Computed values

WPt (space group Pmma, No. 51), (100) plane strained biaxially by -2% by r²SCAN => density of states within about 0.2 eV of the Fermi energy 0.570 states/eV per atom, avg. Fermi velocity v_F 4.508 10⁵ m/s, elastic strain energy 27.04 meV per atom, mean in-plane stress σ_∥ (positive = tensile) -14.94 GPa
ordered Sn₀.₅Si₀.₅ (space group Pmma, No. 51) by GGA-PBE => density of states within about 0.2 eV of the Fermi energy 0.141 states/eV per atom
K₂TaBiO₆ (space group P4/mmm, No. 123), P = 4 GPa by revTPSS (remark: doubtful) => density of states within about 0.2 eV of the Fermi energy 0.082 states/eV per atom
TiAg (space group P-6m2, No. 187) by WC => density of states within about 0.2 eV of the Fermi energy 1.402 states/eV per atom, avg. Fermi velocity v_F 2.542 10⁵ m/s
D022 TaNi3 (space group I4/mmm), at 6 GPa by GGA-PBE => density of states within about 0.2 eV of the Fermi energy 0.361 states/eV per atom, avg. Fermi velocity v_F 4.520 10⁵ m/s
VWS₂Se₂, nanosheet, uniaxial strain of +4% in the sheet plane, transverse to the shortest primitive vector by GGA-PBE => density of states within about 0.2 eV of the Fermi energy 0.554 states/eV per atom
HfNbAlC (space group P-3m1, No. 164), -1.5% [0001] uniaxial strain by GGA-PBEsol => density of states within about 0.2 eV of the Fermi energy 0.305 states/eV per atom, elastic strain energy 2.808 meV per atom, longitudinal stress in uniaxial tension (+) or compression (−) -3.699 GPa
TiBiFe₂O₆ (space group R3, No. 146), uniaxial [11-20] strain of -2.25%, laterally clamped by GGA-PBE (remark: doubtful: the cells may differ in a second way, such as a distortion that only some of them made, so their differences needn't come from the stated change) => density of states within about 0.2 eV of the Fermi energy 0.627 states/eV per atom, spin polarization near the Fermi level 4.01 %, largest atomic spin magnetic moment 3.378 Bohr magnetons, elastic strain energy 2.506 meV per atom, longitudinal stress in uniaxial tension (+) or compression (−) -5.467 GPa
PdCuAl₂ (space group P-3m1, No. 164) by TPSS => density of states within about 0.2 eV of the Fermi energy 0.439 states/eV per atom, avg. Fermi velocity v_F 8.575 10⁵ m/s
HoBi (space group Fm-3m, No. 225) by LDA (remark: not the ground state) => density of states within about 0.2 eV of the Fermi energy 7.162 states/eV per atom, avg. Fermi velocity v_F 0.276 10⁵ m/s, spin polarization near the Fermi level -97.86 %, largest atomic spin magnetic moment 3.836 Bohr magnetons; vs experiment: ordered moment 10.3 μB (tetragonally distorted rock-salt, antiferromagnetic, single crystal, for Ho, single-crystal neutron diffraction refinement)
InFeNP (space group Pmm2, No. 25), (001) plane strained biaxially by +1.5% by rev-vdW-DF2 => density of states within about 0.2 eV of the Fermi energy 0.550 states/eV per atom, avg. Fermi velocity v_F 3.570 10⁵ m/s
LaPt₃B (space group P6/mmm, No. 191), (0001) plane strained biaxially by -0.8% by r²SCAN => density of states within about 0.2 eV of the Fermi energy 0.387 states/eV per atom, elastic strain energy 2.504 meV per atom, mean in-plane stress σ_∥ (positive = tensile) -2.809 GPa
Hf₂Au (space group I4/mmm, No. 139), (001) plane strained biaxially by +4.5% by revPBE => density of states within about 0.2 eV of the Fermi energy 0.607 states/eV per atom, avg. Fermi velocity v_F 3.507 10⁵ m/s, elastic strain energy 37.90 meV per atom, mean in-plane stress σ_∥ (positive = tensile) 6.015 GPa
TaWMo (space group I4mm, No. 107) by GGA-PBEsol => density of states within about 0.2 eV of the Fermi energy 0.372 states/eV per atom, avg. Fermi velocity v_F 8.372 10⁵ m/s, polarization-averaged intraband plasma energy 6.993 eV, ab-plane unscreened plasma frequency 7.212 eV, Drude ħω_p (c-axis component) 6.531 eV, ⟨ρλ⟩ (orientational average) 9.367 10⁻¹⁶ Ω m²
RuBr₃ (space group P6₃/mcm, No. 193), (0001) plane strained biaxially by -1.2% by PBE+D3(BJ) => density of states within about 0.2 eV of the Fermi energy 0.727 states/eV per atom, elastic strain energy 1.193 meV per atom, mean in-plane stress σ_∥ (positive = tensile) -0.448 GPa
PdNiGeSi (space group P4mm, No. 99), (100) plane strained biaxially by +0.8% by RPBE => density of states within about 0.2 eV of the Fermi energy 0.302 states/eV per atom